crystal & symmetry & case & measured & theory & remark & result \\
\hline
In$_{2}$PAs & P$\bar{4}$m2 & - & - & AM05 & doubtful: the gap is so narrow that the bands may be crossed or inverted & theoretical smallest direct gap 0.136 eV \\
MoW$_{2}$S$_{6}$ & - & isolated sheet & - & Stillinger-Weber (force field) & without LO-TO splitting & ω$_{max}$(Γ) 495 1/cm \\
RuCo$_{2}$PtAl$_{4}$ & Cmmm & -1.5% (001) biaxial strain & - & DFT-LDA & - & DOS within ~0.2 eV of E$_{F}$ 0.319 states/eV per atom; strain energy 5.468 meV atom⁻¹; average in-plane stress (tensile positive) -5.058 GPa \\
ScMn$_{6}$Sn$_{3}$Si$_{3}$ & P$\bar{6}$m2 & - & - & DFT (PBEsol) & - & DOS within ~0.4 eV of E$_{F}$ 0.612 states/eV per atom; spin polarization P close to the Fermi level 9.57 %; maximum local spin moment 2.053 μB \\
ZrTaNbSi$_{6}$ & P2 & - & - & r2SCAN+rVV10 & doubtful: it includes the strain energy of another functional's geometry & enthalpy of formation -0.52 eV atom⁻¹ \\
1T-TaS$_{2}$ & - & under 4 GPa & TaS2 (2H, P63/mmc) at ambient pressure: highest zone-centre phonon = 400 cm⁻¹ (Raman spectroscopy) & PBE+D3(BJ) & without LO-TO splitting & ω$_{max}$(Γ) 394 1/cm \\
PdTaNbSe6 & - & sheet, on the lattice of PdTaNbS6 & - & DFT-LDA & - & work function 5.18 eV \\
tetragonal BaTiO3 & P4mm & +2.4% biaxial strain in the (100) plane & unstrained BaTiO3 (P4mm): volume = 12.86 Å³/atom (diffraction) & DFT (PBEsol) & - & average volume per atom 13.1 Å³ per atom \\